Computed values

formula & symmetry & system & method & remark & result & observed \\
\hline
Ga$_5$In$_2$As$_7$ & No. 119 & - & PBEsol & - & energy of formation -0.26 eV/atom & - \\
Ru$_2$BaKO$_6$ & No. 47 & on the lattice of KBaTi2O6 & HSE06 & - & net moment 0.50 μB/atom & - \\
In$_2$ScAg$_3$Te$_6$ & No. 5 & - & r2SCAN-L & - & volume 34.3 Å³/atom & - \\
SnTeS$_4$ & No. 12 & - & r2SCAN+D3(BJ) & without LO-TO splitting & top optical phonon 329 cm-1 & - \\
Pt$_2$LaCaAs$_2$ & No. 164 & - & r²SCAN & - & density 9.051 g/cm³; mean distance to the nearest neighbour 2.722 Å; lattice constant a 4.289 Å; lattice constant c 8.281 Å; mean distance from the Pt site to its 3 nearest neighbours 2.477 Å & - \\
LaLuS2 & R3m & - & HSE06 & - & density of states within about 0.2 eV of the Fermi level 0.190 states/eV per atom & - \\
RhSrRbF$_6$ & No. 149 & - & r2SCAN+SOC & - & energy of formation -2.82 eV/atom & - \\
CsKIn2Pb2 & P4mm & - & WC & doubtful & density of states within about 0.2 eV of the Fermi level 0.169 states/eV per atom & - \\
NiLaO$_3$ & No. 74 & - & PET-MAD-S 1.6 (machine-learned potential) & - & volume 11.1 Å³/atom & NiLaO3 (R-3c): volume = 11.30 Å³/atom (diffraction) \\
SrCa$_2$Cl$_6$ & No. 189 & on the lattice of Ca2SrBr6 & HSE06 & - & theoretical smallest direct gap 5.529 eV & - \\
LiYNiSi & F-43m & - & r²SCAN & - & energy of formation -0.55 eV/atom & - \\
AlRu$_3$Mo$_2$ & No. 123 & - & mBEEF & - & energy of formation -0.25 eV/atom & - \\
SnAg$_5$ & No. 5 & -3% biaxial strain in the (100) plane & r²SCAN & without LO-TO splitting & top optical phonon 172 cm-1 & - \\
Al$_2$GaInN$_4$ & No. 166 & -2% uniaxial strain along [0001] & TASK & - & theoretical band gap 3.69 eV & - \\
KRb₃I₄ & Cmmm & - & PET-OMat-S (machine-learned potential) & - & energy of formation -1.61 eV/atom & - \\
CoW$_3$ & No. 223 & on the lattice of V3Co & HSE06 & - & net moment 0.61 μB/atom & - \\